formula	space group	method	low-frequency dielectric constant	experimental value
chalcopyrite ZnSnP2	I-42d	LDA	14.7	static permittivity = 10 (chalcopyrite, 300 K)
corundum-type Mg$_{4}$Ta$_{2}$O$_{9}$	-	r2SCAN	11.7	static permittivity = 10 (ceramic, microwave frequency)
La2MgTiO6	P21/c	PBE	36.4	static permittivity = 27 (polycrystal, microwave parallel-plate resonator)
3C-GaP	-	r2SCAN	11.4	static permittivity = 11.1 (zincblende, 300 K)
trigonal BiTeI	P3m1	HSEsol	26.3	-
orthorhombic BaFeF$_{4}$	Cmc2$_{1}$	r2SCAN+rVV10, with HSE06's ε∞	9.9	-
YAP (YAlO$_{3}$)	-	PBE+D3	17.3	static permittivity = 16 (298 K)
tetragonal BaLa$_{2}$ZnO$_{5}$	I4/mcm	PBE0	32.8	static permittivity = 20.3 (polycrystal, microwave dielectric measurement)